DFT results

According to DFT (PBEsol), CeNiSn (No. 62) (Pna2_1 starting structure) has an energy relative to the P63/mmc structure of -63.27 meV/atom. According to DFT (r2SCAN), h-BN (P63/mmc) (+2% uniaxial strain along [11-20], other dimensions held) has a calculated band gap of 4.0 eV. Experiment gives unstrained BN (hexagonal layered, P63/mmc) a band gap of 6.08 eV (two-photon excitation spectroscopy). According to DFT (PBE), an atomically thin sheet of FeSe (+1.5% equibiaxial in-plane strain) (remark: doubtful; without LO-TO splitting) has a highest zone-center phonon frequency of 319 cm-1. At the PET-OMAD-S (machine-learned potential) level, Cs2CuAlBr6 (Fm-3m) shows an elastic constant C11 of 17.30 GPa, an elastic constant C12 of 42.41 GPa and an elastic constant C44 of 19.59 GPa. At the SevenNet-l3i5 (machine-learned potential) level, La$_{2}$AsO$_{2}$ (No. 139) (remark: without LO-TO splitting) shows a highest zone-center phonon frequency of 455 cm-1. According to r2SCAN+rVV10, MgCdAl$_{4}$O$_{8}$ (No. 216) has a calculated smallest direct gap of 4.231 eV. At the DFT (LDA) level, Hg2SnSe4 (I-4) (-3% biaxial strain in the (001) plane) shows a strain normal to the (001) plane of 3.660 %. At the DFT (PBE) level, AlB2-type ZrB$_{2}$ (+2.4% strain applied along the [11-20] axis) shows a calculated band gap of 0.0 eV. At the TPSS level, SiSn (No. 164) shows a mean Fermi velocity of 4.574 10⁵ m/s. At the DFT (PBE) level, YScO$_{3}$ (No. 194) ((10-10) biaxial strain, ε$_{∥}$ = +2.4%, ε$_{⊥}$ = 0) shows a mean distance to the nearest neighbour of 2.141 Å, a shortest distance from O to its first shell of neighbours of 2.079 Å and a longest distance from O to its first shell of neighbours of 2.348 Å. At the DFT (PBEsol) level, Ga$_{4}$NSb$_{3}$ (No. 215) shows a bulk modulus of 65 GPa. At the GFN1-xTB (tight binding) level, Ge$_{3}$SiC$_{2}$ (No. 156) shows an elastic constant C33 of 50.65 GPa, an elastic constant C44 of 3.20 GPa and a Poisson's ratio (Hill average) of 0.339.